cadmium zinc selenide CdZnSe2 (space group P3m1, trigonal), (11-20) surface, slab thickness = 4.1 Å; HSE06@PBE; computed energy band gap 3.4 eV [experimental value: bulk CdZnSe2 (alloy, F-43m): band gap = 2.1 eV (experimental value quoted from Adachi's 2009 compilation)]
Na2Te (space group I4/mmm); GW (G0W0 from PBE); computed energy band gap 3.3 eV
CuAuO4F2 (space group C2, monoclinic), free-standing 2D crystal, layer count 1; r²SCAN+D3(BJ); computed energy band gap 1.2 eV
Ga2AlN3 (space group Imm2); DFT-r2SCAN; computed energy band gap 2.9 eV [experimental value: Ga2AlN3 (alloy, P63mc): band gap = 4.09 eV (film, photoluminescence peak)]
α-Ga2O3 (space group R-3c), (0001) surface, 11.2 Å film; HSE06@PBE; computed energy band gap 4.6 eV [experimental value: bulk Ga2O3 (α, corundum, R-3c): band gap = 5.1 eV]
magnesium zinc oxide MgZn2O3 (space group Imm2, orthorhombic); PBE0@PBE; computed energy band gap 4.0 eV [experimental value: MgZn2O3 (alloy, P63mc): band gap = 3.99 eV (film, optical transmission)]
Sn2SSe3 (space group P21/m), sheet, 1 layer; r²SCAN+D3(BJ); computed energy band gap 1.1 eV
rocksalt CsI (110), slab thickness = 13.5 Å; DFT-PBEsol; computed energy band gap 3.5 eV [experimental value: bulk CsI (Pm-3m): band gap = 6.1 eV (300 K, Tl-activated scintillator)]
C54 TiGe2 (001) (space group Fddd, orthorhombic), slab thickness = 6.5 Å; DFT (LDA); computed energy band gap 0.0 eV [experimental value: bulk TiGe2 (Fddd): band gap = 0 eV (metallic, no gap)]
indium copper oxide InCu3O2 (space group R-3m, rhombohedral), (0001) surface, slab thickness = 13.1 Å; PBE+U; computed energy band gap 0.8 eV
AuCu3Sn4 intermetallic (space group C2/m, monoclinic), (010) surface, slab thickness = 10.5 Å; WC; computed energy band gap 0.0 eV
zincblende InSb (110), slab thickness = 4.6 Å; r²SCAN+rVV10; computed energy band gap 1.3 eV [experimental value: bulk InSb (cubic, F-43m): band gap = 0.18 eV (300 K)]
hexagonal LaCl3 (space group P63/m), (0001) surface, 4.4 Å film; DFT-HSE06; computed energy band gap 6.5 eV [experimental value: bulk LaCl3 (P63/m): band gap = 7.0 eV]
Hf3TiSe8 (space group C2/m), sheet, 2 layers; PBE+D3(BJ) (remark: doubtful: the cells may differ in a second way, such as a distortion that only some of them made, so their differences needn't come from the stated change); computed energy band gap 0.2 eV
HfSSe (space group Cm, monoclinic); PBE+D3(BJ); computed energy band gap 0.5 eV
rock-salt CaO (space group Fm-3m); WC; computed energy band gap 3.6 eV [experimental value: band gap = 7.0 eV (NaCl type, approximate value)]